Task: estimate the r2SCAN+D3(BJ) result for Hf₃Zr₂S₅Te₅ (space group P3m1) (+1.5% (0001) biaxial strain, out-of-plane dimension fixed).
Answer: average nearest-neighbor distance ⟨d_NN⟩ 2.694 Å, smallest first-neighbour distance of tellurium 2.856 Å and longest center-to-vertex distance in the Te coordination polyhedron 2.917 Å

Q: What does PBE+U give for Ca₄Fe₆ReO₁₆ (space group Fmm2)?
A: The cell volume per atom is 18 A^3/atom.

Q: What does PET-OMat-S+D3(BJ) (machine-learned potential) give for Cd₄Mn₂Se₃Te₃ (space group Pm) (remark: without LO-TO splitting)?
A: The top zone-centre optical mode is 215 cm⁻¹.

Q: What does BLYP give for full-Heusler Ni₂MnSn (+0.8% biaxial strain parallel to (111))?
A: The net spin moment is 1.0 μB per atom.
Experiment gives unstrained Ni2MnSn (Fm-3m) a saturation moment per atom of 0.97 μB (low-temperature magnetization).

Task: estimate the PET-OMat-S+D3(BJ) (machine-learned potential) result for WSSe (space group P-6m2).
Answer: cell volume per atom 19 A^3/atom

Task: estimate the PET-OMAD-S (machine-learned potential) result for Ta₂WMoP₄ (space group Pmm2) (-1% [100] uniaxial strain).
Answer: cell volume per atom 15 A^3/atom

Q: What does vdW-DF-C09 give for ZnGeO₃ (space group R3m)?
A: The D(E) averaged from about 0.2 eV below to about 0.2 eV above E_F is 0.155 states/eV per atom.

Task: estimate the DFT-PBE result for ZrHf₃O₈ (space group C222).
Answer: G_Hill 46.97 GPa, E_Hill 129.7 GPa, Poisson's ratio from the Hill-averaged bulk and shear moduli 0.381, polycrystalline longitudinal sound velocity 5.775 km s⁻¹ and transverse acoustic velocity v_T in polycrystalline form 2.532 km s⁻¹

Q: What does PW91 give for Ag₃Cd (space group Pnnm) (+1% biaxial strain parallel to (100))?
A: The D(E) averaged from about 0.2 eV below to about 0.2 eV above E_F is 0.274 states/eV per atom.

Q: What does DFT-PBEsol give for CaFe2PAs (space group I4mm) (-2% uniaxial strain along [100])?
A: The cell parameter along the c axis is 10.08 Å, the density is 5.769 g/cm^3, the average nearest-neighbor distance ⟨d_NN⟩ is 2.366 Å, the smallest first-neighbour distance of phosphorus is 2.164 Å, the longest center-to-vertex distance in the P coordination polyhedron is 2.184 Å and the ⟨ε_⊥⟩ is 0.673 %.

Task: estimate the DFT-PBEsol result for V2MnRu (space group P4/mmm).
Answer: density 8.748 g/cm^3, average nearest-neighbor distance ⟨d_NN⟩ 2.488 Å, a 2.894 Å, cell parameter along the c axis 5.845 Å and mean bond length between the Ru site and its 8 nearest neighbours 2.572 Å

Q: What does DFT-PBEsol give for β-Si₃N₄ (initial space group P63/m)?
A: The E_form is -1.3 eV per atom.
Experiment gives it a formation enthalpy of -828 kJ/mol (powder, 298.15 K, fluorine combustion calorimetry).

Task: estimate the MACE-MPA-0 (machine-learned potential) result for SnCd₂Se₂Te (space group Immm).
Answer: frequency of the lowest Γ-point optical mode (negative values denote imaginary frequencies) -42.18 cm⁻¹

Task: estimate the DFT-PBE result for Au₅CoSn₂ (space group Pmm2) (external pressure of 2.5 GPa).
Answer: a 4.496 Å, unit cell dimension b 5.938 Å, cell parameter along the c axis 5.513 Å, density 14.46 g/cm^3, average nearest-neighbor distance ⟨d_NN⟩ 2.816 Å and mean bond length between the Au site and its 12 nearest neighbours 2.977 Å

Task: estimate the PET-OMat-S (machine-learned potential) result for Ir₂Ni₂GeSi₃ (space group Pm).
Answer: cell volume per atom 14 A^3/atom

Task: estimate the MACE-MPA-0 (machine-learned potential) result for LaFePtGe2 (space group I-4m2) (+3% biaxial strain in the (001) plane).
Answer: strain energy 11.16 meV atom⁻¹ and avg. in-plane stress (+ = tension) 3.073 GPa

Q: What does DFT-PBE give for LiLaSn₂O₆ (space group I-42m)?
A: The cell volume per atom is 13 A^3/atom.

Q: What does DFT-PBE give for rock salt MgO?
A: The ε_s is 11.
As measured, MgO (Fm-3m) has a static permittivity of 9.8 (periclase).

Q: What does WC give for Ga₂CS (space group R3m)?
A: The reciprocal of the direction-averaged inverse hole effective mass is 0.279 m_e.

Task: estimate the LAK result for ScGaGeO (space group R-3m) (on the lattice of ScAlGeO).
Answer: calculated band gap 0.0 eV

Q: What does DFT-PBEsol give for AuCuSn₂ (space group Pmma)?
A: The cell volume per atom is 21 A^3/atom.

Task: estimate the DFT-PBEsol result for RuCoAl2 (space group I4/mmm) (-1% uniaxial strain along [100]).
Answer: cell parameter along the c axis 11.72 Å, density 7.263 g/cm^3, average nearest-neighbor distance ⟨d_NN⟩ 2.503 Å, smallest first-neighbour distance of cobalt 2.502 Å, longest center-to-vertex distance in the Co coordination polyhedron 2.529 Å and ⟨ε_⊥⟩ 0.258 %

Task: estimate the DFT (LDA) result for SiTeO4 (space group Cmmm).
Answer: cell volume per atom 11 A^3/atom

Q: What does SevenNet-l3i5 (machine-learned potential) give for Ag (space group Fm-3m)?
A: The G_Hill is 21.60 GPa, the E_Hill is 60.15 GPa, the C11 is 111.1 GPa, the C12 is 84.28 GPa and the C44 is 29.72 GPa.
As measured, it has a shear modulus of 28.6 GPa, a Young's modulus of 81 GPa (fcc, 293 K), a C11 of 120 GPa (fcc, single crystal, 298 K), a C12 of 93.7 GPa (single crystal, 300 K, adiabatic) and a C44 of 46.1 GPa (A1, single crystal, 298 K, adiabatic).

Task: estimate the DFT-PBEsol result for K₂SbNbO₆ (space group P4/mmm) (external pressure of 5 GPa).
Answer: calculated band gap 0.9 eV

Q: What does r2SCAN+rVV10 give for a sheet of Zr2SSe3?
A: The E_vac − E_CBM is 5.2 eV.

Task: estimate the DFT-PBE result for Ta₄CrC₅ (space group R-3m).
Answer: calculated band gap 0.0 eV

Task: estimate the WC result for Si₂GeN₄ (space group P2₁/m) (sheared by +1.2% between the [100] and [010] axes).
Answer: reciprocal of the direction-averaged inverse hole effective mass 1.076 m_e

Task: estimate the DFT (LDA) result for Sc₂Ge₂Te₅ (space group P-3m1).
Answer: C13 21.77 GPa, C33 61.76 GPa and C44 19.96 GPa

Task: estimate the RPBE result for SrNi2As2 (space group I4/mmm).
Answer: D(E) averaged from about 0.2 eV below to about 0.2 eV above E_F 0.704 states/eV per atom

Task: estimate the DFT-PBE result for YAl3N4 (space group P3m1).
Answer: frequency of the lowest Γ-point optical mode (negative values denote imaginary frequencies) 77.55 cm⁻¹ and mean clamped-ion dielectric constant 5.682

Task: estimate the AM05 result for H4CoO2Cl2 (space group Immm).
Answer: maximum local spin moment 2.521 Bohr magnetons
Experiment gives H4CoO2Cl2 (C2/m) an ordered moment of 3.3 μB (single crystal, for Co, neutron diffraction).